First-principles data

| compound | symmetry | experimental value | functional | remark | result |
|---|---|---|---|---|---|
| Fm-3m Cu(100) on Pnma SrZrO3(010) | - | - | r2SCAN+rVV10 | - | minimum interfacial distance 2.00 Å; interface dipole Δ 1.49 eV |
| Fm-3m LiF(100)/P4/nmm LaOF(001) stack | - | - | r2SCAN+rVV10 | - | separation work 0.537 J m⁻²; minimum interfacial distance 1.87 Å; interface dipole Δ -1.08 eV |
| Fm-3m YN(100)/Pca21 ZrO2(100) stack | - | - | r2SCAN+rVV10 | - | separation work 1.87 J m⁻²; minimum interfacial distance 2.22 Å; interface dipole Δ -1.84 eV |
| Pb deposited on Cd2SeTe(001) | - | - | r2SCAN meta-GGA | - | specific interfacial energy 0.294 J m⁻² |
| Pnma GdAlO3(001)/P-3m1 SrMg2N2(10-11) stack | - | - | r2SCAN+rVV10 | - | separation work 0.947 J m⁻²; minimum interfacial distance 1.97 Å; interface dipole Δ 1.11 eV |
| HfTaC2 | R-3m, no. 166 | HfTaC2 (alloy, Fm-3m): Young's modulus = 559.3 GPa | r2SCAN meta-GGA | - | modulus of elasticity in shear 220 GPa; E 529 GPa |
| Fm-3m Pt(110) on Fd-3m La2Hf2O7(110) | - | - | r2SCAN+rVV10 | - | minimum interfacial distance 2.03 Å; interface dipole Δ 2.01 eV |
| Eu deposited on AlGaSb2(110) | - | - | r2SCAN with HSE06 band edges | this method failed a lab check: a barrier's change between two contacts on one III–V crystal; this method failed a lab check: a barrier's change between two nitrides or other such compounds on Si or Ge | Schottky barrier height for electrons 0.261 eV; Schottky barrier height for holes 0.587 eV |